Task: estimate the r2SCAN result for Zn2Pb3Te5 [I-4m2].
Answer: volumetric mass density 5.951 g/cm^3, ⟨d_NN⟩ 2.865 Å, a-axis lattice constant 4.578 Å, cell parameter along the c axis 37.02 Å and mean bond length between the Pb site and its 4 nearest neighbours 3.132 Å

Task: estimate the PBEsol result for Rh3Al [P4/mbm].
Answer: volumetric mass density 10.31 g/cm^3, ⟨d_NN⟩ 2.517 Å, a-axis lattice constant 5.161 Å, cell parameter along the c axis 4.058 Å and average distance from the Rh site to its first coordination shell 2.716 Å
As measured, Rh3Al (phase not stated) has a density of 10.089 g/cm³ (X-ray).

Task: estimate the r2SCAN result for CaYPd4Mg2 [P-6m2].
Answer: volumetric mass density 6.318 g/cm^3, ⟨d_NN⟩ 2.774 Å, a-axis lattice constant 4.506 Å, cell parameter along the c axis 9.018 Å and mean bond length between the Mg site and its 6 nearest neighbours 2.707 Å

Q: What does HSE06+D3 give for Be2F3I [Cm]?
A: The volumetric mass density is 2.773 g/cm^3, the ⟨d_NN⟩ is 1.700 Å, the a-axis lattice constant is 11.65 Å, the b-axis length is 4.628 Å, the cell parameter along the c axis is 4.770 Å and the angle β between the conventional lattice vectors a and c is 109.9 deg.

Q: What does r2SCAN give for barium triselenide [P4/mbm]?
A: The volumetric mass density is 5.684 g/cm^3, the ⟨d_NN⟩ is 2.868 Å, the a-axis lattice constant is 7.472 Å, the cell parameter along the c axis is 3.916 Å and the d_min(Ba–any atom) is 3.382 Å.
Measurements on BaSe3 (BaS3 type, P-421m) find a density of 5.52 g/cm³ (X-ray powder diffraction).

Task: estimate the r2SCAN result for CaCu2Ge2 [I4/mmm].
Answer: volumetric mass density 6.020 g/cm^3, ⟨d_NN⟩ 2.580 Å, a-axis lattice constant 4.120 Å, cell parameter along the c axis 10.15 Å and mean bond length between the Cu site and its 4 nearest neighbours 2.433 Å
As measured, it has a = 4.14, c = 10.23 Å.

Q: What does r2SCAN give for BaScPd2Ga2 [P-3m1]?
A: The volumetric mass density is 6.674 g/cm^3, the ⟨d_NN⟩ is 2.799 Å, the a-axis lattice constant is 4.468 Å, the cell parameter along the c axis is 7.692 Å and the mean bond length between the Sc site and its 12 nearest neighbours is 2.918 Å.

Task: estimate the r2SCAN result for chalcopyrite magnesium germanium phosphide.
Answer: volumetric mass density 2.991 g/cm^3, ⟨d_NN⟩ 2.384 Å, a-axis lattice constant 5.765 Å, cell parameter along the c axis 10.62 Å and mean bond length between the P site and its 4 nearest neighbours 2.436 Å
Experimentally, MgGeP2 (sphalerite, F-43m) has a density of 2.92 g/cm³ (298 K, X-ray).

Q: What does r2SCAN give for In2PtAg [P4/mmm]?
A: The volumetric mass density is 11.71 g/cm^3, the ⟨d_NN⟩ is 2.881 Å, the a-axis lattice constant is 3.400 Å, the cell parameter along the c axis is 6.533 Å and the mean bond length between the In site and its 13 nearest neighbours is 3.072 Å.

Q: What does r2SCAN give for Zr3InB4 [Pmmm]?
A: The volumetric mass density is 6.803 g/cm^3, the ⟨d_NN⟩ is 2.195 Å, the a-axis lattice constant is 3.176 Å, the b-axis length is 3.539 Å, the cell parameter along the c axis is 9.377 Å and the average distance from the Zr site to its first coordination shell is 2.543 Å.

Task: estimate the r2SCAN result for W4Mo [C2/m].
Answer: volumetric mass density 17.41 g/cm^3, ⟨d_NN⟩ 2.739 Å, a-axis lattice constant 13.06 Å, b-axis length 4.474 Å, cell parameter along the c axis 2.740 Å and angle β between the conventional lattice vectors a and c 97.99 deg

Task: estimate the PBEsol result for Cd8S7O [P3m1].
Answer: volumetric mass density 5.015 g/cm^3, ⟨d_NN⟩ 2.419 Å, a-axis lattice constant 8.128 Å, cell parameter along the c axis 6.596 Å, average distance between S and its 4 nearest neighbours 2.524 Å and average distance between O and its 4 nearest neighbours 2.241 Å

Task: estimate the HSE06 result for Cs2KMoBr4F2 [I4/mmm].
Answer: volumetric mass density 3.922 g/cm^3, ⟨d_NN⟩ 2.668 Å, a-axis lattice constant 8.345 Å, cell parameter along the c axis 9.223 Å, average Br nearest-neighbor distance 2.628 Å and average F nearest-neighbor distance 2.018 Å

Task: estimate the r2SCAN result for KSrBiBr6 [P312].
Answer: volumetric mass density 3.809 g/cm^3, ⟨d_NN⟩ 2.948 Å, a-axis lattice constant 7.663 Å, cell parameter along the c axis 6.988 Å and mean bond length between the K site and its 6 nearest neighbours 3.323 Å

Q: What does PBEsol give for HAlSe2 [Cm]?
A: The volumetric mass density is 3.988 g/cm^3, the ⟨d_NN⟩ is 1.939 Å, the a-axis lattice constant is 6.497 Å, the b-axis length is 3.754 Å, the cell parameter along the c axis is 6.715 Å and the angle β between the conventional lattice vectors a and c is 109.0 deg.

Q: What does r2SCAN give for A15 V3Ge (uniaxial [110] strain of -1.2%)?
A: The volumetric mass density is 7.067 g/cm^3, the ⟨d_NN⟩ is 2.426 Å, the shortest bond length from Ge to its first coordination sphere is 2.641 Å, the d_max from Ge to its first coordination shell is 2.651 Å and the average lateral strain is 0.458 %.

Task: estimate the r2SCAN+D3(BJ) result for Ca3CdF4Cl4 [Pm].
Answer: volumetric mass density 3.131 g/cm^3, ⟨d_NN⟩ 2.411 Å, a-axis lattice constant 6.822 Å, b-axis length 3.910 Å, cell parameter along the c axis 9.238 Å and angle β between the conventional lattice vectors a and c 104.2 deg

Q: What does r2SCAN give for AuCuGa2Se4 [I-42m]?
A: The volumetric mass density is 6.416 g/cm^3, the ⟨d_NN⟩ is 2.434 Å, the a-axis lattice constant is 5.641 Å, the cell parameter along the c axis is 11.64 Å and the average distance between Se and its 4 nearest neighbours is 2.471 Å.

Q: What does r2SCAN give for LiNbRhTl [F-43m]?
A: The volumetric mass density is 10.52 g/cm^3, the ⟨d_NN⟩ is 2.753 Å, the a-axis lattice constant is 6.358 Å and the mean bond length between the Tl site and its 8 nearest neighbours is 2.753 Å.

Task: estimate the r2SCAN+D3(BJ) result for Si2TiS3Se3 [P3m1].
Answer: volumetric mass density 4.046 g/cm^3, ⟨d_NN⟩ 2.398 Å, a-axis lattice constant 3.402 Å, cell parameter along the c axis 17.90 Å and mean bond length between the Si site and its 6 nearest neighbours 2.390 Å

Task: estimate the r2SCAN result for MgZrIrRh [F-43m].
Answer: volumetric mass density 10.52 g/cm^3, ⟨d_NN⟩ 2.761 Å, a-axis lattice constant 6.377 Å and mean bond length between the Zr site and its 8 nearest neighbours 2.761 Å

Task: estimate the HSE06 result for Rb2InBr5 [P4/mmm].
Answer: volumetric mass density 3.524 g/cm^3, ⟨d_NN⟩ 2.957 Å, a-axis lattice constant 7.697 Å, cell parameter along the c axis 5.450 Å and average distance between Rb and its 10 nearest neighbours 3.851 Å

Q: What does HSE06 give for CsTaAs2 [I-42d]?
A: The volumetric mass density is 4.985 g/cm^3, the ⟨d_NN⟩ is 2.782 Å, the a-axis lattice constant is 7.535 Å, the cell parameter along the c axis is 10.88 Å and the mean bond length between the Cs site and its 4 nearest neighbours is 3.853 Å.

Q: What does r2SCAN give for MgZr3P [Pm-3m]?
A: The volumetric mass density is 4.618 g/cm^3, the ⟨d_NN⟩ is 2.658 Å, the a-axis lattice constant is 4.909 Å and the mean bond length between the P site and its 6 nearest neighbours is 2.454 Å.

Q: What does HSE06 give for FeSi-type ruthenium monosilicide [P213] (uniaxial [110] strain of +1%)?
A: The volumetric mass density is 8.309 g/cm^3, the ⟨d_NN⟩ is 2.364 Å, the shortest bond length from Si to its first coordination sphere is 2.359 Å, the d_max from Si to its first coordination shell is 2.943 Å and the average lateral strain is -0.256 %.
Experimentally, unstrained RuSi (FeSi type, P213) has a density of 8.25 g/cm³.

Task: estimate the PBEsol result for vanadium disulfide [P42/mnm].
Answer: volumetric mass density 3.817 g/cm^3, ⟨d_NN⟩ 2.273 Å, a-axis lattice constant 5.659 Å, cell parameter along the c axis 3.127 Å and mean bond length between the S site and its 3 nearest neighbours 2.299 Å

Q: What does HSE06 give for Ba2IrNiO6 [Fm-3m] (+1% biaxial strain in the (001) plane)?
A: The volumetric mass density is 7.875 g/cm^3 and the ⟨d_NN⟩ is 2.123 Å.

Task: estimate the r2SCAN result for TiPd2O6 [P-31m].
Answer: volumetric mass density 6.364 g/cm^3, ⟨d_NN⟩ 1.981 Å, a-axis lattice constant 5.025 Å, cell parameter along the c axis 4.256 Å and mean bond length between the Ti site and its 6 nearest neighbours 1.979 Å

Task: estimate the r2SCAN result for Ge2C3 [I-4m2].
Answer: volumetric mass density 5.670 g/cm^3, ⟨d_NN⟩ 1.889 Å, a-axis lattice constant 3.089 Å, cell parameter along the c axis 22.25 Å and mean bond length between the Ge site and its 4 nearest neighbours 1.940 Å

Q: What does PBEsol give for W5VN6 [P-6m2]?
A: The volumetric mass density is 14.89 g/cm^3, the ⟨d_NN⟩ is 2.149 Å, the a-axis lattice constant is 2.828 Å, the cell parameter along the c axis is 16.97 Å and the mean bond length between the V site and its 6 nearest neighbours is 2.097 Å.

Task: estimate the r2SCAN result for Au2CuSbS4 [I-42m].
Answer: volumetric mass density 6.654 g/cm^3, ⟨d_NN⟩ 2.363 Å, a-axis lattice constant 5.495 Å, cell parameter along the c axis 11.69 Å and mean bond length between the Au site and its 4 nearest neighbours 2.488 Å

Q: What does PBEsol give for RbCdAs [P4/nmm]?
A: The volumetric mass density is 5.265 g/cm^3, the ⟨d_NN⟩ is 3.022 Å, the a-axis lattice constant is 4.578 Å, the cell parameter along the c axis is 8.211 Å and the mean bond length between the Rb site and its 9 nearest neighbours is 3.584 Å.